Simulation summary

crystal & space group & method & result & lab value \\
\hline
Ca2Pt3AuAl4 & P-4m2 & r2SCAN & reflectance (450 nm) 65 %; reflectance (550 nm) 69 %; reflectance (633 nm) 72 %; reflectance (650 nm) 72 % & - \\
AuI$_{3}$Rb & C2/m, #12 & HSE06 & calculated band gap 0.9 eV & band gap = 1.11 eV (distorted double perovskite, monoclinic, powder absorption spectroscopy) \\
Ir$_{2}$Sn$_{2}$Y & P4/nmm, #129 & r2SCAN & electrons per atom (filled shells, Y 4d) 1.9; band centre from the Fermi level (filled shells, Y 4d) -2.46 eV; electrons per atom (filled shells, Ir 5d) 8.2; band centre from the Fermi level (filled shells, Ir 5d) -2.67 eV; electrons per atom (filled shells, Sn 5s) 1.3; band centre from the Fermi level (filled shells, Sn 5s) -8.32 eV & - \\
Ti2MnCo3 & P-3m1 & r2SCAN & bulk modulus 165 GPa & - \\
BGaMgO$_{4}$ & Cmcm, #63 & r2SCAN & nearest neighbours (B–O) 1.46 Å; nearest neighbours (Ga–O) 1.84 Å; nearest neighbours (Mg–O) 2.06 Å & - \\
BCrTa & Pnma, #62 & r2SCAN & mean interband ε2 from 800 to 2500 nm 41 & - \\
Fe2CoPt5 & Pbam & r2SCAN & states at the Fermi level per eV per atom of its element (Fe 3d) 0.46; states at the Fermi level per eV per atom of its element (Co 3d) 0.43; states at the Fermi level per eV per atom of its element (Pt 5d) 0.34 & - \\
RbKGeSeS2 & C2/m & r²SCAN+rVV10 & mean electron effective mass 0.99 m_e & - \\
Cd4TeS3 & R3m & r²SCAN+rVV10 & shear modulus 15.2 GPa; Young's modulus 41.8 GPa; Poisson ratio 0.38; density 5.14 g/cm³; hydrostatic bulk modulus 55.9 GPa; universal anisotropy index 1.4 & - \\
Np3PuO8 & Pm-3m & r²SCAN shifted to the HSE06 gap & refractive index at long wavelengths 2.32; electronic permittivity 5.41; refractive index at 589 nm 2.56; onset of direct absorption at 1 per μm 2.19 eV; calculated onset above band gap 0.21 eV; onset of direct absorption at 10 per μm 2.53 eV & - \\
Ba7Sc(BO3)6 & R-3 & r2SCAN & nearest neighbours (B–O) 1.37 Å; nearest neighbours (Sc–O) 2.12 Å; nearest neighbours (Ba–O) 2.63 Å & - \\
Al$_{3}$Sr$_{2}$ & Fdd2, #43 & r2SCAN & mean Bader charge (Sr) 1.26 e; mean Bader charge (Al) -0.84 e & - \\
La$_{2}$NiSi & R3m, #160 & r2SCAN & colour CIELAB (L*) 75; colour CIELAB (a*) -1; colour CIELAB (b*) -1; colour CIELAB (C*) 2 & - \\
LaPt4In & Cmmm & r2SCAN & plasma frequency 4.30 eV; rms Fermi velocity 6.41 ×10⁵ m/s; resistivity times mean free path 18.0 ×10⁻¹⁶ Ω m²; lowest plasma frequency 4.12 eV; highest plasma frequency 4.60 eV; resistivity times mean free path along best axis 15.9 ×10⁻¹⁶ Ω m² & - \\
HfTa(AsO4)3 & R3c & HSE06 & calculated least direct gap 5.78 eV; calculated band gap with spin-orbit coupling 5.70 eV; calculated least direct gap with spin-orbit coupling 5.73 eV & - \\
HfTi2Ni2Pd2As4 & Pm & r2SCAN & field gradient Vzz (Hf) 9.64 ×10²¹ V/m²; field gradient's asymmetry (Hf) 0.67; quadrupole coupling size (Hf) 785 MHz; highest NQR line (Hf) 160 MHz & - \\
Ag$_{4}$Zn$_{2}$Zr$_{3}$ & Cccm, #66 & r2SCAN & volume 18 Å³/atom & - \\
AgCsPuTe$_{3}$ & Cmcm, #63 & r²SCAN+rVV10 & energy above hull 1 meV/atom; cohesive energy 3.56 eV/atom; density 6.74 g/cm³; formation energy with spin-orbit coupling -1.040 eV/atom & - \\
LaTaN3 & C2/m & r2SCAN & r2SCAN gap without the coupling 1.95 eV & - \\
CaLi$_{2}$O$_{4}$Ti & I$\bar{4}$2m, #121 & HSE06 & calculated band gap 6.2 eV & - \\
BaS (barium sulfide) & Pm$\bar{3}$m, #221 & r²SCAN+rVV10 & electrons per atom (filled shells, Ba 5p) 6.0; band centre from the valence band top (filled shells, Ba 5p) -12.48 eV; electrons per atom (filled shells, S 3p) 5.5; band centre from the valence band top (filled shells, S 3p) -1.27 eV & - \\
Cs3GeSe3 & C2/c & r²SCAN+rVV10 & gap slope with pressure 86.4 meV/GPa; calculated gap slope with log volume -1.27 eV; calculated least direct gap slope with log volume -1.26 eV; hydrostatic bulk modulus 14.7 GPa & - \\
Ag$_{3}$AlSc$_{4}$ & P4/mmm, #123 & r2SCAN & interband ε2 (0.5 eV) 81; interband ε2 (0.75 eV) 26; interband ε2 (1 eV) 18; interband ε2 (1.25 eV) 16; interband ε2 (1.5 eV) 18; interband ε2 (2 eV) 12 & - \\
CuHfNaSTe$_{2}$ & Cmcm, #63 & r2SCAN & formation energy -1.0 eV/atom & - \\